{"formula": "Li3NbO4", "sg": "I4/mmm", "case": "at 9 GPa", "xc": "PBEsol", "remark": "without LO-TO splitting", "top zone-centre optical mode [cm-1]": 707}
{"formula": "Cu₃PtRh₂", "sg": "Amm2", "case": "shear strain of +4.5% between the [100] and [010] directions", "xc": "PET-MAD-S 1.6 (machine-learned potential)", "remark": "without LO-TO splitting", "top zone-centre optical mode [cm-1]": 243}
{"formula": "MnCo2Al", "sg": "Fm-3m", "xc": "MACE-MPA-0 (machine-learned potential)", "remark": "without LO-TO splitting", "top zone-centre optical mode [cm-1]": 325}
{"formula": "SnGeBi2S5", "sg": "R3m", "xc": "r²SCAN+rVV10", "remark": "doubtful: differences from other cells or methods may come from unequal k-meshes, smearings or other settings; without LO-TO splitting", "top zone-centre optical mode [cm-1]": 285}
{"formula": "LiLa2NbO6", "sg": "P21/c", "case": "-1% biaxial strain in the (001) plane", "xc": "PBEsol", "remark": "without LO-TO splitting", "top zone-centre optical mode [cm-1]": 712}
{"formula": "Ti2TaRh3", "sg": "P4/mmm", "xc": "SevenNet-l3i5 (machine-learned potential)", "remark": "without LO-TO splitting", "top zone-centre optical mode [cm-1]": 237}
{"formula": "CoPtSi₂", "sg": "Pmc2₁", "xc": "PBEsol", "remark": "without LO-TO splitting", "top zone-centre optical mode [cm-1]": 432}
{"formula": "IrPtSn4", "sg": "P4/mmm", "xc": "LDA", "remark": "without LO-TO splitting", "top zone-centre optical mode [cm-1]": 191}
{"formula": "Pb2Te3", "sg": "R-3m", "xc": "r²SCAN+rVV10", "remark": "without LO-TO splitting", "top zone-centre optical mode [cm-1]": 117}
{"formula": "InSe₂Y", "sg": "R-3m", "xc": "r2SCAN", "remark": "without LO-TO splitting", "top zone-centre optical mode [cm-1]": 201}
{"formula": "hafnium triselenide", "sg": "P2₁/m", "xc": "rVV10", "remark": "without LO-TO splitting", "top zone-centre optical mode [cm-1]": 259, "measured": "highest zone-centre phonon 296 cm⁻¹ (Ag diatomic Se-Se stretch, Raman)"}
{"formula": "ZrRuTe", "sg": "F-43m", "case": "+2.4% uniaxial strain along [111], other dimensions held", "xc": "r2SCAN", "remark": "without LO-TO splitting", "top zone-centre optical mode [cm-1]": 203}
{"formula": "Au₂Cl₆Ra", "sg": "Immm", "xc": "HSE06", "remark": "without LO-TO splitting", "top zone-centre optical mode [cm-1]": 337}
{"formula": "manganese disilicide", "sg": "P6₄22", "xc": "r2SCAN", "remark": "without LO-TO splitting", "top zone-centre optical mode [cm-1]": 477}
{"formula": "rock-salt InAs", "sg": "Fm-3m", "case": "+2% biaxial strain in the (001) plane, other dimensions held", "xc": "PBEsol", "remark": "without LO-TO splitting", "top zone-centre optical mode [cm-1]": 129, "measured": "unstrained InAs (F-43m): highest zone-centre phonon 216.3 cm⁻¹ (Raman line scan)"}
{"formula": "ScLiO2", "sg": "P63/mmc", "xc": "PBEsol", "remark": "without LO-TO splitting", "top zone-centre optical mode [cm-1]": 922}
{"formula": "Mg4Co", "sg": "I4/m", "xc": "HSE12s", "remark": "without LO-TO splitting", "top zone-centre optical mode [cm-1]": 293}
{"formula": "AlNbPt₂", "sg": "P4/mmm", "xc": "AM05", "remark": "without LO-TO splitting", "top zone-centre optical mode [cm-1]": 333}
{"formula": "rock-salt GaTe", "sg": "Fm-3m", "case": "-2% uniaxial strain along [111]", "xc": "LDA", "remark": "without LO-TO splitting", "top zone-centre optical mode [cm-1]": 100, "measured": "unstrained GaTe (monoclinic layered, C2/m): highest zone-centre phonon 280 cm⁻¹ (300 K, Raman spectroscopy)"}
{"formula": "Pt₅Rh", "sg": "C2/m", "case": "under uniaxial strain of +3.6% in the [100] direction, other dimensions fixed", "xc": "SevenNet-0 (machine-learned potential)", "remark": "without LO-TO splitting", "top zone-centre optical mode [cm-1]": 144}
{"formula": "1T-palladium diselenide", "sg": "P-3m1", "xc": "LDA", "remark": "without LO-TO splitting", "top zone-centre optical mode [cm-1]": 232, "measured": "PdSe2 (orthorhombic puckered pentagonal layered, Pbca): highest zone-centre phonon 271.5 cm⁻¹ (300 K, Raman)"}
{"formula": "Mg₃O₈Ta₂", "sg": "R-3m", "xc": "r2SCAN", "remark": "without LO-TO splitting", "top zone-centre optical mode [cm-1]": 885}
{"formula": "BaP₂Zr", "sg": "R-3m", "xc": "PET-OMat-S (machine-learned potential)", "remark": "without LO-TO splitting", "top zone-centre optical mode [cm-1]": 305}
{"formula": "AuI₂Li₄N", "sg": "Immm", "xc": "rev-vdW-DF2", "remark": "without LO-TO splitting", "top zone-centre optical mode [cm-1]": 643}
{"formula": "PbSi9", "sg": "Imm2", "xc": "PBEsol", "remark": "without LO-TO splitting", "top zone-centre optical mode [cm-1]": 497}
{"formula": "CoPt2NiAl4", "sg": "Cmmm", "xc": "PET-OMat-S (machine-learned potential)", "remark": "without LO-TO splitting", "top zone-centre optical mode [cm-1]": 375}
{"formula": "Al₃Si₂Ti₃Zn", "sg": "P-62m", "xc": "PBEsol", "remark": "without LO-TO splitting", "top zone-centre optical mode [cm-1]": 419}
{"formula": "ordered Mg₀.₄Zn₀.₆Se₀.₆Te₀.₄", "sg": "R3m", "xc": "HSE06", "remark": "without LO-TO splitting", "top zone-centre optical mode [cm-1]": 318}
{"formula": "AgS₂Y", "sg": "P-3m1", "xc": "LDA", "remark": "without LO-TO splitting", "top zone-centre optical mode [cm-1]": 287}
{"formula": "BaMgAsBr", "sg": "P4/nmm", "case": "-2% biaxial strain in the (110) plane", "xc": "PET-OMAD-S (machine-learned potential)", "remark": "without LO-TO splitting", "top zone-centre optical mode [cm-1]": 272}
{"formula": "ordered Na₀.₅Li₀.₅VS₂", "sg": "P-3m1", "case": "using the NaLiTa₂S₄ cell parameters", "xc": "PET-OMAD-S (machine-learned potential)", "remark": "without LO-TO splitting", "top zone-centre optical mode [cm-1]": 416}
{"formula": "ordered Hg₀.₆Zn₀.₄S₀.₂Te₀.₈", "sg": "Cm", "xc": "Stillinger-Weber (force field)", "remark": "without LO-TO splitting", "top zone-centre optical mode [cm-1]": 391}